First-principles data

| Compound | Space group | System | Functional | Remark | Top optical phonon [cm-1] | experiment |
|---|---|---|---|---|---|---|
| Ti | P6/mmm | - | PET-OMat-S (machine-learned potential) | without LO-TO splitting | 212 | - |
| copper indium selenide | #115 | uniaxial strain ∥ [001]: +3% | DFT (PBE) | without LO-TO splitting | 197 | unstrained CuInSe2 (I-42d): highest zone-centre phonon 212 cm⁻¹ (unpolarised far-infrared reflectivity) |
| MgGeN2 | P3m1 | - | PBE+D3(BJ) | without LO-TO splitting | 809 | - |
| B2 AlIr | #221 | - | DFT (PBE) | without LO-TO splitting | 278 | - |
| CuCrAsI | #160 | - | PET-OMat-S (machine-learned potential) | without LO-TO splitting | 257 | - |
| chalcopyrite lithium indium ditelluride | - | - | DFT (PBE) | without LO-TO splitting | 310 | - |
| germanium(II) sulfide | #160 | under biaxial strain of -1% in the (0001) plane | rev-vdW-DF2 | without LO-TO splitting | 206 | - |
| KLaHf₂O₆ | #123 | - | SevenNet-l3i5 (machine-learned potential) | without LO-TO splitting | 749 | - |
| ordered Sn₀.₅Ge₀.₅ | #186 | +2.4% [0001] uniaxial strain, lateral dimensions fixed | DFT (PBEsol) | without LO-TO splitting | 228 | - |
| aluminium diboride | #191 | - | DFT-LDA | without LO-TO splitting | 1005 | highest zone-centre phonon 980 cm⁻¹ (hexagonal AlB2-type, Raman scattering) |
| LaScO3 | P2/m | - | DFT (PBEsol) | without LO-TO splitting | 596 | - |
| bismuth oxyselenide | #139 | uniaxial strain ∥ [001]: +3% | MACE-MPA-0+D3(BJ) (machine-learned potential) | without LO-TO splitting | 436 | - |
| hcp Zn | P63/mmc | +2% uniaxial strain along [0001] | DFT (PBEsol) | without LO-TO splitting | 142 | unstrained Zn (hcp, P63/mmc): highest zone-centre phonon 4.57 THz (80 K, Γ3+ mode) |
| YAu2Tl | Fm-3m | - | PET-OMat-S (machine-learned potential) | without LO-TO splitting | 92 | - |
| wurtzite aluminum monophosphide | #186 | - | PET-MAD-S 1.6 (machine-learned potential) | without LO-TO splitting | 436 | - |
| Be₁₂Zr | #139 | - | PET-OMat-S (machine-learned potential) | without LO-TO splitting | 792 | - |